DFT results

Task: estimate the MACE-MPA-0 (machine-learned potential) result for the calcium bismuth tantalum oxide Ca₂BiTaO₆ (space group I4/m, No. 87).
Answer: cell volume per atom 14.6 Å3/atom

Task: estimate the GFN1-xTB (tight binding) result for the titanium platinum selenide TiPtSe₄ (space group P-3m1, No. 164) (remark: doubtful: it relaxed to a cell whose proportions differ from the given one's by over 8%).
Answer: cell volume per atom 18.9 Å3/atom

Q: What does PBE+D4 give for In₂PAs (space group P3m1, No. 156)?
A: The cell volume per atom is 27.0 Å3/atom.

Task: estimate the optB86b-vdW result for Sn3Ge7C2 (space group Cm).
Answer: ΔEf 0.45 eV per atom

Task: estimate the PBE+D3(BJ) result for the lithium copper oxide LiCu₃O₂ (space group R-3m, No. 166).
Answer: conduction-band effective mass 1.15 m₀

Q: What does LDA give for Pb2ZrTiO6 (space group I4/m)?
A: The reciprocal of the direction-averaged inverse hole effective mass is 0.649 m₀.

Q: What does GGA-PBE give for Zr₈CN₇ (space group C2/m, No. 12)?
A: The computed band gap is 0.00 eV.

Q: What does GGA-PBE give for MgZnO2 (space group P3m1) (+0.8% biaxial strain in the (0001) plane)?
A: The static εr is 8.0.

Task: estimate the PW91 result for PbHg2SeTe2 (space group Imm2).
Answer: conduction-band effective mass 0.21 m₀

Task: estimate the MACE-MPA-0 (machine-learned potential) result for the lanthanum titanium iron oxide La₂TiFeO₆ (space group P4/mmm, No. 123).
Answer: cell volume per atom 12.4 Å3/atom

Q: What does r²SCAN give for the scandium nitride ScN (space group P6₃/mmc, No. 194)?
A: The lowest zone-centre optic mode frequency (negative when imaginary) is 265.6 1/cm.

Q: What does PET-MAD-S 1.6 (machine-learned potential) give for GeSi2N4 (space group Pm)?
A: The cell volume per atom is 11.0 Å3/atom.

Task: estimate the GGA-PBEsol result for the lanthanum antimonide LaSb₂ (space group Cmce, No. 64) ((001) plane strained biaxially by +1.2%).
Answer: longest Sb bond length in the first coordination shell 3.446 Å and (001) out-of-plane strain -1.564 %

Task: estimate the rSCAN result for FeLa2BiO6 (space group R-3) (+1.6% uniaxial strain along [1-100]).
Answer: total magnetic moment per atom 0.50 Bohr magnetons per atom

Q: What does GGA-PBEsol give for B3P2As (space group I-4m2) (+0.5% uniaxial strain along [100])?
A: The cell volume per atom is 12.3 Å3/atom.

Task: estimate the LDA result for rutile-type SiO₂.
Answer: G_VRH 219.8 GPa, Young's modulus E in the Hill approximation 534.3 GPa, c11 450.6 GPa, c12 226.2 GPa and c13 192.3 GPa
In experiments on SiO2 (P42/mnm), the shear modulus is 220 GPa (ultrasonic sound velocities), the Young's modulus is 531 GPa (ultrasonic sound velocities), the C11 is 453 GPa (stishovite (rutile structure), 298 K), the C12 is 211 GPa (stishovite (rutile structure), 298 K) and the C13 is 203 GPa (stishovite (rutile structure), 298 K).